Computed values

| crystal | symmetry | case | functional | remark | result | observed |
|---|---|---|---|---|---|---|
| ZrNb2Mo2 | - | (001) film, about 9 Å thick (on the ordered crystal's own axes) | HSEsol | - | calculated band gap 0.00 eV | - |
| lanthanum manganese nitride (La3Mn2N5) | Immm | (010) facet, 7.5 Å slab | HSE12s | not the ground state; doubtful: this k-mesh is coarse for a metal | E_vac − EF 3.12 eV | - |
| Nb4VGa3 intermetallic | I4/mcm | (101) facet, 6.7 Å slab | HSE | - | calculated band gap 0.00 eV | - |
| barium gallium oxide (Ba6Ga5O) | R-3c | neutral barium vacancy, periodic cell with 24 atoms | r²SCAN | doubtful: a label or description may not fit the structure that was computed | average outward relaxation of the first-neighbor shell around the defect 0.370 Å | - |
| lead tin oxide (PbSnO3) | R-3 | - | SevenNet-0 (machine-learned potential) | - | formation enthalpy -1.49 eV/atom | - |
| wurtzite BeO | P63mc | - | evGW0@r2SCAN | - | calculated widest gap in the density of states around EF 10.81 eV; calculated highest occupied to lowest unoccupied eigenvalue gap 10.81 eV | band gap = 10.4 eV |
| Zr4CO | Pnc2 | neutral zirconium vacancy (next to 2 C and 1 O), periodic cell with 24 atoms | r²SCAN | - | near-Fermi-level density of states (DOS, window half-width ≈ 0.4 eV) 0.667 states/eV per atom | - |
| tetragonal SrRuO3 | I4/mcm | palladium-for-ruthenium substitution, 1 of 8 replaced | r²SCAN | - | near-Fermi-level density of states (DOS, window half-width ≈ 0.4 eV) 0.268 states/eV per atom; spin polarisation near the Fermi level -69.74 %; total magnetic moment per cell 16.04 μ_B; max. atomic spin moment ms 1.446 μ_B | - |
| Mg3Zn3S5Se | Cm | (010) facet, 11.8 Å slab | mTASK | - | conduction band minimum below the vacuum level 1.58 eV | - |
| Ba8Rh3Ag intermetallic | R-3m | neutral barium interstitial, vs. pure elements, 24 atoms/cell | r²SCAN | - | formation energy 0.98 eV | - |
| LaAg2Sn intermetallic | P63/mmc | - | r²SCAN | - | lattice parameter a 4.811 Å; cell parameter along the c axis 9.645 Å | - |
| UCoGe | Pnma | (010) surface, 8.7 Å film | BEEF-vdW | - | net spin moment 0.45 μ_B/atom | - |
| WGeSi | I4mm | neutral oxygen interstitial defect, vs. pure elements, 36 atoms/cell | GGA-PBEsol | doubtful: it relaxed to a cell whose proportions differ from the given one's by over 8% | formation energy 1.41 eV | - |
| NiCuAl2 intermetallic | R3m | (11-20) facet, 4.1 Å slab | LDA | - | near-Fermi-level density of states (DOS, window half-width ≈ 0.2 eV) 0.713 states/eV per atom | - |
| Au3Al2 intermetallic | Pnma | copper-for-gold substitution (next to 6 Al and 4 Au), 1 of 24 replaced | GGA-PBEsol | - | near-Fermi-level density of states (DOS, window half-width ≈ 0.4 eV) 0.228 states/eV per atom | - |
| Co5Cu2 | R-3m | (11-20) surface, 6.2 Å film | r2SCAN+rVV10 | - | near-Fermi-level density of states (DOS, window half-width ≈ 0.2 eV) 0.673 states/eV per atom; spin polarisation near the Fermi level -58.36 %; max. atomic spin moment ms 2.106 μ_B | - |
| indium gallium aluminum phosphide (InGa3Al4P8) | R3m | neutral gallium on the aluminum site (site 2 of 4), periodic cell with 48 atoms | LDA | - | calculated widest gap in the density of states around EF 1.131 eV; calculated highest occupied to lowest unoccupied eigenvalue gap 1.131 eV | - |
| Fe13Ga9 intermetallic | C2/m | neutral iron vacancy (site 4 of 6), Fe-rich environment, 44 atoms per supercell | GGA-PBEsol | - | formation energy 1.12 eV | - |
| calcium nickel silicide (CaNiSi2) | P63/mmc | (11-20) facet, 5.8 Å slab | rMS-RPBEl | doubtful: it includes the strain energy of another functional's geometry | surface energy 1.07 J m-2 | - |
| Ga3As2Sb | P31m | (10-10) facet, 12.3 Å slab | r²SCAN | - | calculated band gap 1.15 eV | - |
| AgCu3 intermetallic | Imma | (110) facet, 7.9 Å slab | HSE | doubtful: it includes the strain energy of another functional's geometry | surface energy 1.27 J m-2 | - |
| Ca2RhPt3Si4 | P-4m2 | neutral Si vacancy (site 1 of 3), 40-atom cell | r2SCAN+SOC | - | near-Fermi-level density of states (DOS, window half-width ≈ 0.4 eV) 0.411 states/eV per atom | - |
| zircon-type LuVO4 | I41/amd | - | r²SCAN | - | volume per atom 12.8 Å³ per atom | volume = 12.80 Å³/atom (298 K, diffraction) |
| Ag8Ga intermetallic | I4/mmm | (110) facet, 12.1 Å slab | HSE12s | - | near-Fermi-level density of states (DOS, window half-width ≈ 0.2 eV) 0.278 states/eV per atom | - |
| LaLu7Si8O28 | P1 | - | r²SCAN | - | ρ 6.438 g cm⁻³; average nearest-neighbor distance ⟨dNN⟩ 1.731 Å; lattice parameter a 6.597 Å; unit cell dimension b 6.617 Å; cell parameter along the c axis 12.03 Å; mean nearest-neighbour (NN) distance of lutetium for a coordination number of 7 2.299 Å | - |
| BaSrLa2CoTe2O12 | R3 | - | r2SCAN+rVV10 | - | conduction-band effective mass 4.32 mₑ | - |
| V8Sn | I4/mmm | - | N12 | doubtful: it includes the strain energy of another functional's geometry | formation enthalpy -0.04 eV/atom | - |
| AgCd2AlS4 | Ama2 | - | HSE | - | conduction-band effective mass 0.21 mₑ | - |
| nickel tin antimonide (Ni2SnSb) | - | thin film exposing the (010) face, thickness ≈ 10 Å, indices referred to the ordered cell | LDA | - | near-Fermi-level density of states (DOS, window half-width ≈ 0.2 eV) 0.594 states/eV per atom | - |
| RhPdZnGa intermetallic | P4mm | - | HSE | - | near-Fermi-level density of states (DOS, window half-width ≈ 0.4 eV) 0.242 states/eV per atom | - |
| Ni4AgAl5 intermetallic | P4/mmm | (110) facet, 4.1 Å slab | r²SCAN | - | E_vac − EF 4.77 eV | - |
| cesium gold fluoride (CsAuF6) | R-3m | (11-20) facet, 4.0 Å slab | r2SCAN+rVV10 | - | surface energy 0.17 J m-2 | - |